| crystal | space group | case | functional | remark | result | measured |
|---|---|---|---|---|---|---|
| tetragonal Na2ClF(110) | P4/mmm | film thickness 8.0 Å | DFT (PBEsol) | - | calculated lowest direct band-gap energy E_dir 5.236 eV | - |
| beta-RuP4(001) | P-1 | film thickness 18.8 Å | DFT (PBE) | - | average nearest-neighbour interatomic distance 2.228 Å; geometric slab thickness excluding atomic radii 17.85 Å; shortest interatomic distance 2.174 Å | - |
| monoclinic Al3B5N8 | Cm | neutral vacant nitrogen site (Va_N) (site 7 of 8), 32-atom supercell, referenced to the pure elements | DFT (PBE) | doubtful: it includes the strain energy of another functional's geometry | defect formation energy 5.90 eV | - |
| rhombohedral LaOF | R-3m | neutral vacant lanthanum site (Va_La), 24-atom supercell, referenced to the pure elements | SevenNet-l3i5 (machine-learned potential) | - | defect formation energy 13.92 eV | - |
| alpha-PbF2 | - | gold substitutional on lead (Au_Pb), substitution level 1/8 | DFT (PBE) | - | energy of substitution 5.07 eV | - |
| orthorhombic Ba2SnO4 | Pbam | - | DFT (r2SCAN) | - | length of lattice vector a 6.468 Å; lattice constant b 10.58 Å; lattice constant c 3.452 Å | - |
| rhombohedral In2CTe | R3m | neutral vacant indium site (Va_In) (3-fold site), 28 atoms/cell | DFT (PBE) | - | total magnetic moment per cell 2.926 μB; largest local spin magnetic moment μ_spin 0.388 μB | - |
| MgZnO2 | P3m1 | (11-20) surface, 9.8 Å film | HSE06@PBE | - | ionization potential (IP) 7.23 eV | - |
| orthorhombic ordered Ge0.25Si0.75(100) | Pmn21 | 11.6 Å slab, dangling bonds saturated with H | DFT (PBEsol) | - | distance between the slab's top and bottom atomic planes, not counting H 9.703 Å; shortest distance between non-H atoms 2.340 Å | - |
| orthorhombic Al3BSb2As2 | Pmm2 | - | DFT (PBE) | - | length of lattice vector a 4.041 Å; lattice constant b 4.050 Å; lattice constant c 11.73 Å | - |
| hexagonal WO3 | P6/mmm | (11-20) surface, 8.7 Å film | PET-OMAD-S (machine-learned potential) | - | surface energy σ 1.25 J m-2 | - |
| ZrGeSi | F222 | (110) surface, 6.6 Å film | DFT (LDA) | - | work function 4.12 eV | - |
| cubic IrO2(001) | Pa-3 | film thickness 7.3 Å | DFT (PBEsol) | - | electronic DOS in a window of about ±0.2 eV centered on the Fermi energy 0.712 states/eV per atom | - |
| Co | - | thin (111)-oriented layer, thickness: approx. 10 Å | DFT (LDA) | - | net magnetization 1.60 Bohr magnetons per atom | - |
| monoclinic PtNi3Si4 | Pm | cobalt substitutional on nickel (Co_Ni) (site 2 of 3), with 16.7% cobalt and -1.2% equibiaxial strain parallel to (010) in the ordered crystal's frame | DFT (PBE) | - | length of lattice vector a 5.225 Å; lattice constant b 3.453 Å; lattice constant c 5.696 Å; avg. dopant–NN distance (10 neighbors) 2.478 Å; change in average atomic volume -0.601 % | - |
| monoclinic Sc5InN6 | C2/m | - | DFT (PBE) | - | heat of formation -1.52 eV atom⁻¹ | - |
| monoclinic ordered PdSi0.75Ge0.25 | Pm | - | DFT (PBEsol) | - | average bond length from Si to its 8 closest atoms 2.580 Å; average bond length from Ge to its 8 closest atoms 2.618 Å | - |
| trigonal Sn2GeSi9 | P31m | neutral interstitial germanium (Ge_i), 36 atoms/cell | DFT (r2SCAN) | - | calculated gap between the highest occupied and lowest unoccupied levels 0.000 eV | - |
| Cu2SeTe | Pmm2 | - | DFT (r2SCAN) | - | electronic DOS in a window of about ±0.4 eV centered on the Fermi energy 0.411 states/eV per atom | - |
| trigonal Ti3Ta3Ru4Cu2 | P-3m1 | scandium substitutional on titanium (Sc_Ti) (14-fold site), Sc doping level: 16.7% | PW91 | - | electronic DOS in a window of about ±0.4 eV centered on the Fermi energy 0.586 states/eV per atom | - |
| half-Heusler LuPtBi | - | nickel substitutional on platinum (Ni_Pt), Ni doping level: 25% | DFT (PBEsol) | - | electronic DOS in a window of about ±0.4 eV centered on the Fermi energy 0.100 states/eV per atom | - |
| H2CdO2 | - | sheet | DFT (PBE) | - | electron affinity (EA) 2.00 eV | - |
| 3R-WS2 | R3m | sheet, 3 layers | optB88-vdW | doubtful | ionization potential (IP) 5.52 eV | WS2 (R3m): ionisation energy = 5.74 eV (film, 1 layer) |
| Sr2PbBaHF7 | Pm | - | DFT (PBEsol) | - | heat of formation -3.11 eV atom⁻¹ | - |